Calculated properties

bcc Na / DFT-LDA / V/N: 33 A^3/atom; vs observed: volume 39.49 Å³/atom (293 K, diffraction)